r²SCAN run on LiCaP (Pnma) finished: formation enthalpy = -1.2 eV/atom
r²SCAN run on MnFe2Co3 (P-3m1) finished: largest site-resolved magnetic moment = 3.26 μB, saturation magnetic polarisation Js = 2.36 T, Fermi-level spin polarization magnitude = 78 %, min(E_non-FM) − EFM = 210 meV per magnetic atom
r²SCAN run on NaFe4B4 (P4_2/n), (210)-oriented surface finished: surface formation energy = 1.8 J/m^2
r²SCAN+rVV10 run on AgCdAlTe3 (Cm) finished: formation enthalpy = -0.4 eV/atom
derived from r²SCAN and from diffusion Monte Carlo on cohesion (with LDA's fixed nodes) run on alpha-boron suboxide finished: E_coh/V (DMC) = 0.859 eV/Å³
r²SCAN run on Ba3P4 (Fdd2) finished: volume = 30 Å³/atom; vs measured: volume = 29.74 Å³/atom (diffraction)
r²SCAN run on Sc3GeSe2 (Immm) finished: modulus of rigidity = 57 GPa, Young's modulus of elasticity = 140 GPa
r²SCAN run on Fe4Ni5 (I4/mmm) finished: largest site-resolved magnetic moment = 2.96 μB, saturation magnetic polarisation Js = 1.73 T, Fermi-level spin polarization magnitude = 56 %, min(E_non-FM) − EFM = 17 meV per magnetic atom
r²SCAN run on Mn8Ge (Fmmm) (remark: the magnetic order is undecided) finished: magnetic moment = 0.0 μB per atom
r²SCAN+rVV10 run on ZnGaAsS (Pmn2_1), (122)-oriented surface finished: surface formation energy = 0.8 J/m^2
r²SCAN+U run on strontium hexaferrite (P6_3/mmc) finished: incompressibility = 183 GPa
HSE run on HgZn3Te4 (Pmn21) finished: calculated direct band gap = 1.57 eV